crystal; symmetry; case; functional; remark; result; expt.
rhombohedral Sn4GeTe5(11-20); #166; 6.6 Å thick film; DFT-r2SCAN; doubtful: the cells may differ in a second way, such as a distortion that only some of them made, so their differences needn't come from the stated change; computed band gap 0.19 eV; -
orthorhombic FeNi3B2; #42; -; DFT-PBEsol; -; volume 8.5 Å³/atom; -
monoclinic In2ZrTe3(010); #12; 12.8 Å thick film; PET-OMat-S (machine-learned potential); -; surface energy 0.40 J/m2; -
monoclinic Pb6STe2Se3; #12; -; DFT-PBEsol; -; energy of mixing from Pb6STe5 and Pb6SSe5 in the C2/m structure 2.369 meV/atom; -
Hf2ZrSe2Te4; P3m1; neutral Te vacancy (site 2 of 4), 36-atom cell; rVV10; -; density of states within about 0.4 eV of the Fermi level 0.355 states/eV per atom; -
orthorhombic Zr2CuGe4(001); #63; 7.5 Å thick film; DFT-r2SCAN; -; computed band gap 0.00 eV; -
monoclinic SnGeSe4; #7; neutral Ge(i) defect, 36-atom cell, μi = μi(pure element); MS-B86bl; doubtful: it includes the strain energy of another functional's geometry; formation energy 1.25 eV; -
wurtzite GaN; #186; Re(Ga) defect, sublattice concentration 1/18; DFT-r2SCAN; -; substitution energy 5.25 eV; -
monoclinic In3Ga4P5As2; #8; -; r2SCAN+D3(BJ)-ATM; -; "computed widest gap near the Fermi level 0.760 eV; computed gap between filled and empty levels 0.760 eV"; -
tetragonal AuCu2(110); #139; 6.5 Å thick film; HISS+SOC; -; density of states within about 0.2 eV of the Fermi level 0.193 states/eV per atom; -
monoclinic AgInGa4Te8; #5; Cd(Ga) defect (site 2 of 3), Cd doping level: 25%; DFT-r2SCAN; doubtful; "net spin moment of the cell 0.490 μB; largest spin moment on one atom 0.077 μB"; -
Ta2WN3; P-6m2; (11-20) surface, 8.7 Å film; DFT-HSE06; -; density of states within about 0.2 eV of the Fermi level 0.273 states/eV per atom; -
tetragonal UFe8Al4; #139; Co(Fe) defect (site 2 of 2), Co doping level: 12.5%; PBEsol+SOC; doubtful; "density of states within about 0.4 eV of the Fermi level 1.098 states/eV per atom; largest spin moment on one atom 1.773 μB; largest orbital moment on one atom, in size 0.977 μB"; -
Ca4Bi3SbO14; C2/m; -; DFT-PBEsol; -; computed band gap 0.53 eV; -
tetragonal TlGaSe2; #140; -; PBEsol+D3; -; volume 25.1 Å³/atom; volume = 26.01 Å³/atom (diffraction)
monoclinic TiVS3(010); #11; 9.7 Å thick film; DFT-HSE06; -; computed band gap 0.00 eV; -
trigonal Hf2TaS4Se2; #156; neutral Se(Ta) defect, 36-atom cell, μi = μi(pure element); r2SCAN+rVV10; -; formation energy 3.54 eV; -
orthorhombic NbW6Mo5; #71; -; r2SCAN+SOC; -; density of states within about 0.4 eV of the Fermi level 0.446 states/eV per atom; -
TaW4; I4/m; -; DFT (LDA); -; density of states within about 0.2 eV of the Fermi level 0.375 states/eV per atom; -
Ir3Co11; P-6m2; -; DFT-r2SCAN; -; "elastic constant C13 144.2 GPa; elastic constant C33 422.6 GPa; elastic constant C44 88.19 GPa; largest spin moment on one atom 2.070 μB; Poisson's ratio (Hill average) 0.322"; -
cubic CrIr3; #221; Fe(Ir) defect, sublattice concentration 1/24; DFT-PBEsol; doubtful; "density of states within about 0.4 eV of the Fermi level 0.777 states/eV per atom; spin polarisation near the Fermi level 36.95 %; net spin moment of the cell 8.327 μB; largest spin moment on one atom 1.839 μB"; -
orthorhombic BaMgSi(010); #62; 11.9 Å thick film; rMS-RPBEl; -; ionization energy 2.83 eV; -
hexagonal HfAu2Al(10-10); #194; 11.4 Å thick film; HISS; -; work function 4.15 eV; -
orthorhombic Ni3Pt3Al2; #69; -; EAM (force field); doubtful: it relaxed to a cell whose proportions differ from the given one's by over 8%; "shear modulus (Hill average) 49.92 GPa; Young's modulus (Hill average) 136.6 GPa; energy of mixing from Ni3Al and Pt3Al in the Pm-3m structure -68.44 meV/atom; Poisson's ratio (Hill average) 0.368; longitudinal speed of sound in a polycrystal 4.358 km/s; transverse speed of sound in a polycrystal 1.989 km/s"; -